DFT results

Formula; Symmetry; Functional; Result; observed
Li2GeTe2; No. 164; r2SCAN+rVV10; "min. optical phonon freq. (Γ point) -69 1/cm; top of the phonon spectrum at Γ with the LO–TO correction applied 357 1/cm"; -
Rb2SrGeSe4; P21212; HSE06; calculated smallest direct gap 2.70 eV; -
NiAs-type PtSb; P63/mmc; r2SCAN; enthalpy of formation -0.4 eV per atom; formation enthalpy = -105 kJ/mol (298.15 K, direct synthesis calorimetry)
Tl2PdAs2Se6; P-3; HSE06; calculated smallest direct gap 0.74 eV; -